First-principles data

Ga2HfS4 (P-3m1) was studied in r²SCAN+rVV10, where its mean atomic volume equals 21.9 Å³ per atom.
Ca3Y4Te9 (No. 166) was studied in hybrid DFT (HSE06), where its calculated minimum direct band gap equals 2.47 eV.
calcium carbonate (No. 11) was studied in DFT-PBE, where its formation enthalpy equals -2.24 eV/atom. In experiments on CaCO3 (R-3c), the formation enthalpy is -1207.6 kJ/mol (298 K).
Within r²SCAN+rVV10, Cs2Li2TiSe4 (No. 132) is found to have a bulk elastic modulus of 21 GPa.
Cu7SnBi (No. 129) was studied in DFT (r2SCAN), where its mean atomic volume equals 15.5 Å³ per atom.
Within DFT (r2SCAN), dichromium pentafluoride (No. 15) is found to have a maximum on-site magnetic moment of 3.03 μ_B, a spontaneous magnetization of 0.00 T and an energetic preference for ferromagnetism over the lowest-lying alternative ordering of -11.7 meV per magnetic atom. When Cr2F5 (C2/c) is measured, the ordered moment is 2.66 μB (for Cr, 2 K, neutron powder diffraction).
Within PBE+U, CsCr2F6 (Imma) is found to have a calculated electronic band gap of 0.45 eV.
Within DFT (r2SCAN), Co2Fe3O6 (No. 12) is found to have a calculated minimum direct band gap of 0.33 eV.
Y2ScB4N (No. 160) was studied in DFT (r2SCAN), where its bulk elastic modulus equals 175 GPa.
hydrogen fluoride (No. 63) was studied in r²SCAN+rVV10, where its mean atomic volume equals 8.3 Å³ per atom.
Within r²SCAN+rVV10, zinc aluminum telluride (No. 25) is found to have a formation enthalpy of -0.51 eV/atom.
RbLiMg2F6 (No. 162) was studied in DFT (r2SCAN), where its mean atomic volume equals 15.0 Å³ per atom.